Computed values

compound & symmetry & functional & volume [Å3/atom] & expt. \\
\hline
FeOsP2 & Pmc21, orthorhombic & DFT (PBEsol) & 12 & - \\
RhIrW2 & I4/mmm, tetragonal & r2SCAN+D3(BJ) & 15 & - \\
CdCu2GeTe4 & C2, monoclinic & r2SCAN meta-GGA & 29 & - \\
ordered Mo0.5W1.5CoNi4Cu & I4/mmm, tetragonal & PET-OMat-S (machine-learned potential) & 12 & - \\
Sc4RuCu2Ga & R-3m & PET-OMAD-S (machine-learned potential) & 17 & - \\
Mo3Ti5 & Pmm2, orthorhombic & SG4 & 16 & - \\
Mo2W4C3 & Cm, monoclinic & r2SCAN meta-GGA & 12 & - \\
SrBaCaNSb & Pmmm & vdW-DF2 & 30 & - \\
ordered Zn0.25Cd0.5Hg0.25Te & P-42m, tetragonal & DFT (PBEsol) & 32 & - \\
NbSe2 & Cmcm & rVV10 & 23 & NbSe2 (P-6m2): volume 22.24 Å³/atom (diffraction) \\
Pd3PtZn2 & P4/mmm & HSE06 hybrid DFT & 14 & - \\
Sn2Zn4Sc3 & P-62m, hexagonal & r2SCAN meta-GGA & 19 & - \\
CaOCl & C2/m, monoclinic & vdW-DF-C09 & 19 & - \\
AlCo3Ti2 & Cmmm, orthorhombic & PET-OMat-S (machine-learned potential) & 13 & - \\
InTi2N & R3m, rhombohedral & r2SCAN meta-GGA & 14 & - \\
Y2FeGa6 & Fm-3m & DFT (PBEsol) & 17 & - \\
SbPTe3 & C2/m, monoclinic & rev-vdW-DF2 & 30 & - \\
Cu2Ni3Co & P4mm, tetragonal & r2SCAN meta-GGA & 11 & - \\
BaLi2SiTe4 & I-42m, tetragonal & HSE06 hybrid DFT & 32 & - \\
Ti3Ru2Au & P4/mmm & PET-OMat-S (machine-learned potential) & 16 & - \\
ordered LaPdAl1.5Ga0.5Ge & C2, monoclinic & SevenNet-0 (machine-learned potential) & 20 & - \\
α-GaBr2 & - & DFT (PBEsol) & 30 & - \\
Pd4CuO8 & R3m, rhombohedral & DFT (PBEsol) & 12 & - \\
ordered Ta0.5Nb1.5NiSi2 & Cm, monoclinic & r2SCAN+rVV10 & 14 & - \\
Pt2Co3Fe5 & P4/mmm, tetragonal & r2SCAN meta-GGA & 12 & - \\
ordered Sr0.75Ca0.25Au2Al & Imm2, orthorhombic & PET-OMat-S (machine-learned potential) & 24 & - \\
BeP2 & C2/c & HISS & 16 & - \\
InPt2Ca & P63/mmc, hexagonal & DFT (PBEsol) & 20 & - \\
CrW3B4 & Imm2, orthorhombic & DFT (PBEsol) & 10 & - \\
ordered Ba0.5Ca0.5Y2O4 & F-43m, cubic & AM05 & 16 & - \\
BiCaSbO6 & P312, trigonal & MACE-MPA-0 (machine-learned potential) & 15 & - \\
TiZr2Ga2 & P4/mbm & HSE06 hybrid DFT & 19 & - \\